Simulation summary

Crystal, Symmetry, Case, expt., Functional, Remark, Result
NbMo3Se5Te3, P3m1, -, -, GGA-PBE, -, density of states within about 0.4 eV of the Fermi level 0.255 states/eV per atom; largest spin moment on one atom 0.000 μB
ordered NbWSe2.5Te1.5, P3m1, "neutral Nb-on-W antisite defect (site 2 of 2), cell size N_atoms = 36", -, rev-vdW-DF2, doubtful, density of states within about 0.4 eV of the Fermi level 0.534 states/eV per atom
ZrNb2, Fd-3m, "Hf-on-Zr substitution, 12.5% Hf doping", -, DFT-LDA, -, density of states within about 0.4 eV of the Fermi level 1.530 states/eV per atom
L10 NiFe, -, with +0.75% equibiaxial strain applied parallel to (001), "unstrained NiFe (alloy, Fm-3m): ordered moment 2.6 μB (for Fe, neutron diffuse scattering)", GGA-PBE, -, density of states within about 0.4 eV of the Fermi level 0.736 states/eV per atom; spin polarisation near the Fermi level -44.07 %; largest spin moment on one atom 2.666 μB
YZn5, P6/mmm, "Lu substituting for Y, 25% Lu", -, GGA-PBE, -, density of states within about 0.4 eV of the Fermi level 0.333 states/eV per atom
TiFeS2, P-3m1, -, -, RPBE, doubtful, density of states within about 0.4 eV of the Fermi level 0.753 states/eV per atom; spin polarisation near the Fermi level -57.55 %; largest spin moment on one atom 2.746 μB
HfWCN, P3m1, "B-on-C substitution, sublattice concentration 1/9", -, r²SCAN, -, density of states within about 0.4 eV of the Fermi level 0.380 states/eV per atom
Ti2NbAl9, C2/m, "neutral vacancy on the Al sublattice (site 5 of 5), cell size N_atoms = 36", -, r²SCAN, -, density of states within about 0.4 eV of the Fermi level 0.411 states/eV per atom
C15 ZrCo2, Fd-3m, "W-on-Co substitution, sublattice concentration 1/16", -, WC, -, density of states within about 0.4 eV of the Fermi level 1.250 states/eV per atom
rock-salt CrTe, -, "Fe-on-Cr substitution, sublattice concentration 1/16", -, GGA-PBE, -, density of states within about 0.4 eV of the Fermi level 0.555 states/eV per atom; spin polarisation near the Fermi level 49.19 %; net spin moment of the cell 62.09 μB; largest spin moment on one atom 3.691 μB
NbWSe4, P-6m2, "neutral vacancy on the Se sublattice (next to 3 Nb), cell size N_atoms = 24", -, r2SCAN+rVV10, -, density of states within about 0.4 eV of the Fermi level 0.221 states/eV per atom
Hf3ZrC2N2, I4/mmm, "S substituting for N, 1 in 8", -, GGA-PBEsol, -, density of states within about 0.4 eV of the Fermi level 0.224 states/eV per atom
NbMoN2, Imm2, "S-on-N substitution (next to 4 Mo and 2 Nb), 25% S doping", -, GGA-PBEsol, -, density of states within about 0.4 eV of the Fermi level 0.315 states/eV per atom
Si3C, Imm2, "P-on-Si substitution (site 3 of 3), sublattice concentration 1/24", -, r²SCAN, -, density of states within about 0.4 eV of the Fermi level 0.120 states/eV per atom
Nb3CN2, P-6m2, "neutral native N interstitial, cell size N_atoms = 24", -, rev-vdW-DF2, -, density of states within about 0.4 eV of the Fermi level 0.232 states/eV per atom
PdS2, Pbca, -, -, GGA-PBE, -, density of states within about 0.4 eV of the Fermi level 0.203 states/eV per atom
HfZr, P-6m2, -, -, optB88-vdW, -, density of states within about 0.4 eV of the Fermi level 1.000 states/eV per atom
TiSnS4, P2/m, "neutral S-on-Sn antisite, 24-atom cell", -, GGA-PBE, -, density of states within about 0.4 eV of the Fermi level 0.131 states/eV per atom
TaWB2, R-3m, "neutral C interstitial, 28-atom cell", -, GGA-PBE, -, density of states within about 0.4 eV of the Fermi level 0.302 states/eV per atom
NbNiSi, F-43m, "Ti substituting for Nb, 1 in 8", -, GGA-PBE, doubtful, density of states within about 0.4 eV of the Fermi level 0.738 states/eV per atom
ordered Ba0.5Sr0.5PtAs, P-3m1, "Ca-on-Ba substitution, sublattice concentration 1/4", -, GGA-PBE, doubtful, density of states within about 0.4 eV of the Fermi level 0.473 states/eV per atom
Os4Cd3Si3, C2/m, "neutral Cd vacancy (next to 4 Cd and 8 Os), 30-atom cell", -, r²SCAN, -, density of states within about 0.4 eV of the Fermi level 0.607 states/eV per atom
NbMoAl10, R-3, "neutral Mo-on-Al antisite defect (next to 9 Al and 3 Nb), cell size N_atoms = 48", -, GGA-PBEsol, -, density of states within about 0.4 eV of the Fermi level 0.276 states/eV per atom
WMo2VS8, Pmm2, -, -, PBE+D3(BJ), -, density of states within about 0.4 eV of the Fermi level 0.235 states/eV per atom
Al4Zr2C5, R-3m, "neutral Al-on-Zr antisite defect, cell size N_atoms = 44", -, GGA-PBE, -, density of states within about 0.4 eV of the Fermi level 0.155 states/eV per atom
hexagonal TiB2, -, -, -, GGA-PBEsol, -, density of states within about 0.4 eV of the Fermi level 0.124 states/eV per atom
ThRhSi3, I4mm, "neutral native Th interstitial, cell size N_atoms = 25", -, r²SCAN, -, density of states within about 0.4 eV of the Fermi level 0.367 states/eV per atom
Nb2Rh5Cu2Al5, P4mm, -, -, GGA-PBE, "doubtful: the average over energy may be far from the value at the Fermi level itself, and can even change the other way", density of states within about 0.4 eV of the Fermi level 0.446 states/eV per atom
PtBiSb, R3, "In substituting for Sb (site 2 of 2), 1 in 8", -, TPSS, -, density of states within about 0.4 eV of the Fermi level 0.355 states/eV per atom
TiNiSi2, P4/mmm, "Zr-on-Ti substitution, 12.5% Zr doping", -, GGA-PBEsol, -, density of states within about 0.4 eV of the Fermi level 0.499 states/eV per atom
ordered Ge0.5SiSn0.5C, P3m1, "neutral vacancy on the C sublattice (next to 4 Si), cell size N_atoms = 24", -, r²SCAN, -, density of states within about 0.4 eV of the Fermi level 0.168 states/eV per atom
B1 CdO, -, "neutral Cu in an interstitial position, cell size N_atoms = 32", -, r²SCAN, -, density of states within about 0.4 eV of the Fermi level 0.036 states/eV per atom